Calculated properties

HSE06+D3 gives CdP2 (Pna21) a theoretical smallest direct band-gap energy Eg,dir of 2.49 eV, a mass per unit volume of 4.30 g/cm^3 and an energy above the convex hull of competing phases of -17 meV/atom. Experimentally, CdP2 (Pna21) has a density of 4.19 g/cm³ (α, single crystal, directly measured density). Experimentally, CdP2 (P43212) has a band gap of 2.02 eV (single crystal, 293 K).
PBE gives SnZnTeO6 (No. 149) a mass per unit volume of 6.14 g/cm^3, an energy above the convex hull of competing phases of 46 meV/atom and an E_coh of 4.02 eV atom⁻¹.
r2SCAN predicts that NdLi5B16O28 (No. 1) has a cell volume per atom of 10 Å^3/atom.
HSE06 gives Ca2SnGeTe4 (Cm) a theoretical smallest direct band-gap energy Eg,dir of 1.09 eV.